Simulation summary

* zinc-blende CdSe (F-43m), at 1 GPa: Stillinger-Weber (force field) volume per atom 27 Å³ per atom; vs measured: CdSe (P63mc) at ambient pressure: volume 28.05 Å³/atom (diffraction)
* inverse perovskite InTi3C: r2SCAN volume per atom 15 Å³ per atom